First-principles data

trigonal LaP2Pt2Sr (P-3m1) (biaxial ε_∥ = +2%, (0001) plane) was studied in DFT-PBEsol, where its computed band gap equals 0.00 eV.
rhombohedral BiCl6V (R-3) (uniaxial [0001] strain of -2%) was studied in hybrid DFT (HSE06), where its computed band gap equals 2.59 eV.
hexagonal C3SiSn4 (P-6m2) was studied in r2SCAN+rVV10, where its computed band gap equals 0.00 eV.
tetragonal AlMn2Sn (P4/mmm) was studied in hybrid DFT (HSE06), where its computed band gap equals 0.00 eV.
Within hybrid DFT (HSE06), MgHg2Cd2Te5 (R3m) (on the lattice of MgHg2Zn2Te5) is found to have a computed band gap of 1.11 eV.
Within DFT (LDA), tetragonal GeMnZn (P4/nmm) (at the lattice parameters of MgMnGe) is found to have a computed band gap of 0.00 eV.
Within SG4, rhombohedral CdHg3Te7Zn3 (R3m) ((0001) biaxial strain, ε_∥ = +2.4%, ε_⊥ = 0) is found to have a computed band gap of 0.00 eV.
Within HISS, monoclinic B3Nb2Zr2 (C2/m) (at the lattice parameters of Zr2Nb2C3) is found to have a computed band gap of 0.00 eV.
K2NiF4-type Ca2GeO4 (I4/mmm) (uniaxial [110] strain of +1.5%) was studied in hybrid DFT (HSE06), where its computed band gap equals 5.01 eV.
tetragonal Si2W3 (P4/mbm) was studied in HISS+SOC, where its computed band gap equals 0.00 eV.
trigonal Ag3LaSb2 (P-3m1) (+2.25% [1-100]/[11-20] shear strain) was studied in DFT (r2SCAN) (remark: doubtful: the gap is so narrow that the bands may be crossed or inverted), where its computed band gap equals 0.09 eV.
Within hybrid DFT (HSE06), Rh4Zn3Sb (I4/mmm) is found to have a computed band gap of 0.00 eV.
monoclinic C2H4N4 (P21/c) (external pressure of 1.5 GPa) was studied in optB88-vdW, where its computed band gap equals 4.96 eV.
Within DFT (r2SCAN), tetragonal Pd4Si (P4/nmm) (+3.6% [100]/[001] shear strain) is found to have a computed band gap of 0.00 eV.
Within HSE06@PBE, trigonal O6PbSb2 (P-31m) (external pressure of 2.5 GPa) is found to have a computed band gap of 3.18 eV. As measured, O6PbSb2 (P-31m) at ambient pressure has a band gap of 3.54 eV (powder, UV-vis diffuse reflectance).
Within DFT-PBEsol, monoclinic HfPt4Sb4Ti2 (C2) (remark: doubtful: it relaxed to a cell whose proportions differ from the given one's by over 8%) is found to have a computed band gap of 0.74 eV.
BaSrNi2Sn2 (Cm) (+1.5% biaxial strain in the (001) plane) was studied in DFT (r2SCAN), where its computed band gap equals 0.00 eV.
Within v2-sregTM, orthorhombic B4N3P (Amm2) is found to have a computed band gap of 0.56 eV.
Within DFT (LDA), trigonal MnTe4Ti (P-3m1) is found to have a computed band gap of 0.00 eV.
Within LAK, orthorhombic CoNbRu3Ta3 (Amm2) is found to have a computed band gap of 0.00 eV.
trigonal Br6CdCrK (P312) (biaxial ε_∥ = +1%, (0001) plane) was studied in PBEsol+DMFT, where its computed band gap equals 1.67 eV.
orthorhombic Ag2Cs2HfS4 (C222) was studied in hybrid DFT (HSE06), where its computed band gap equals 3.02 eV.
hexagonal AlB2 (P6/mmm) (uniaxial [1-100] strain of -1%) was studied in DFT (LDA), where its computed band gap equals 0.00 eV.
Within r2SCAN+SOC, L10 AuCu (P4/mmm) is found to have a computed band gap of 0.00 eV.
MnPd2Pt9 (P4/mmm) was studied in LDA (VWN), where its computed band gap equals 0.00 eV.
Within DD-RSH-CAM, B3 BeS (biaxial ε_∥ = +1.5%, (111) plane) is found to have a computed band gap of 4.54 eV. Measurements on unstrained BeS (F-43m) find a band gap of 5.5 eV.
Within BEEF-vdW, Cs2NaSbBr6 (Fm-3m) is found to have a computed band gap of 2.57 eV.
hexagonal FePbTi (P63/mmc) was studied in DFT-PBEsol (remark: not the ground state), where its computed band gap equals 0.00 eV.
monoclinic CaHfNa2Te4 (P2/m) (biaxial ε_∥ = -1%, (010) plane) was studied in DFT (LDA), where its computed band gap equals 0.24 eV.
orthorhombic ClGeH3 (Cmc21) was studied in r2SCAN+D3(BJ), where its computed band gap equals 5.18 eV.
Within PBEsol+DMFT, cubic FeInMnV (F-43m) is found to have a computed band gap of 0.00 eV.
In2Ga3P5 (Imm2) (-0.8% biaxial strain in the (100) plane) was studied in hybrid DFT (HSE06), where its computed band gap equals 2.04 eV. Experiment gives Ga0.6In0.4P (alloy, F-43m) a band gap of 1.85 eV (approximate; 30-35 nm film made by In ion implantation of GaP(111) and annealing).